At the r2SCAN+rVV10 level, Si (Ia-3) shows an average volume per atom of 18 Å3/atom. As measured, it has a volume of 18.26 Å³/atom (diffraction). At the r2SCAN level, orthorhombic La2CuO4 (+1.5% (001) biaxial strain) shows an average volume per atom of 14 Å3/atom. In experiments on unstrained La2CuO4 (Cmce), the volume is 13.63 Å³/atom (diffraction). At the PBEsol level, RuAl5 (No. 164) shows an average volume per atom of 15 Å3/atom. According to SevenNet-0+D3(BJ) (machine-learned potential), SbOBr (No. 129) has an average volume per atom of 20 Å3/atom. At the r2SCAN level, Ta2Co2AlP (No. 122) shows an average volume per atom of 15 Å3/atom. At the PBEsol level, Ruddlesden–Popper Sr3Ru2O7 (No. 139) (-2.4% (001) biaxial strain) (remark: doubtful) shows an average volume per atom of 13 Å3/atom. Experiment gives unstrained Sr3Ru2O7 (I4/mmm) a volume of 12.96 Å³/atom (diffraction). According to r2SCAN, SmNiRuGe2 (I-4m2) (at 3 GPa) has an average volume per atom of 17 Å3/atom. According to SevenNet-l3i5 (machine-learned potential), KZnCl3 (Pm-3m) has an average volume per atom of 25 Å3/atom. At the r2SCAN level, Ca3HfTiO7 (I4mm) (at 4 GPa) shows an average volume per atom of 13 Å3/atom. At the r2SCAN+rVV10 level, PtZrSe3Te (Pm) shows an average volume per atom of 24 Å3/atom. At the r2SCAN+D4 level, C12H6N2O2S (P21/c) (at 2 GPa) shows an average volume per atom of 10 Å3/atom. Experimentally, C12H6N2O2S (P21/c) at ambient pressure has a volume of 10.99 Å³/atom (120 K, diffraction). At the r2SCAN level, Cu12Ga3Ge (No. 42) shows an average volume per atom of 12 Å3/atom. According to BLYP+D3(BJ), BaP2O4H4 (No. 68) (-1% uniaxial deformation along [001]) (remark: doubtful: it relaxed to a cell whose proportions differ from the given one's by over 8%) has an average volume per atom of 12 Å3/atom. As measured, unstrained BaP2O4H4 (Ccce) has a volume of 13.64 Å³/atom (296 K, diffraction). At the PBEsol level, PbZn5S5Se (P3m1) shows an average volume per atom of 22 Å3/atom. According to HSE06, In3Ga4P6As (No. 160) has an average volume per atom of 23 Å3/atom. At the rVV10 level, Mn2Ir4InAl (P4/mmm) shows an average volume per atom of 15 Å3/atom. At the MACE-MPA-0 (machine-learned potential) level, CuAu5In2 (Pmm2) (-1% biaxial strain in the (010) plane) shows an average volume per atom of 18 Å3/atom. At the HSE06 level, CsCl-type LaIn shows an average volume per atom of 31 Å3/atom. At the PBEsol level, Mg2Cd3AgCu2 (C222) shows an average volume per atom of 17 Å3/atom. At the PBEsol level, Rb4IrS4 (No. 12) (remark: not the ground state) shows an average volume per atom of 31 Å3/atom. According to rMS-RPBEl, In3Al2N2Sb3 (No. 160) has an average volume per atom of 25 Å3/atom. According to WC, Cs2PdTe2 (No. 71) has an average volume per atom of 37 Å3/atom. At the HSE06+D3 level, C6H11Cl3O2 (No. 14) (under 4 GPa) shows an average volume per atom of 9 Å3/atom. In the lab, C6H11Cl3O2 (P21/c) at ambient pressure shows a volume of 11.32 Å³/atom (223 K, diffraction). According to PBEsol, Mg2MoO4 (C2/c) has an average volume per atom of 16 Å3/atom. According to SevenNet-0 (machine-learned potential), ZnTiF6 (No. 163) has an average volume per atom of 13 Å3/atom. At the rVV10 level, CuInSb (I4mm) shows an average volume per atom of 23 Å3/atom. At the r2SCAN level, WMoRuCo5 (No. 5) (-0.8% uniaxial deformation along [010]) shows an average volume per atom of 12 Å3/atom. At the LDA level, Pb3STe2 (No. 156) (remark: doubtful) shows an average volume per atom of 38 Å3/atom. According to PBEsol, NiAgRh3 (No. 8) has an average volume per atom of 14 Å3/atom. At the PBEsol level, TiMo5Ge2 (No. 115) shows an average volume per atom of 15 Å3/atom. At the HSE06 level, Cs2InBiBr6 (Fm-3m) (+2% biaxial strain in the (001) plane) shows an average volume per atom of 44 Å3/atom. At the vdW-DF-cx level, PbCdSTe (No. 160) (under 0.5 GPa) shows an average volume per atom of 27 Å3/atom.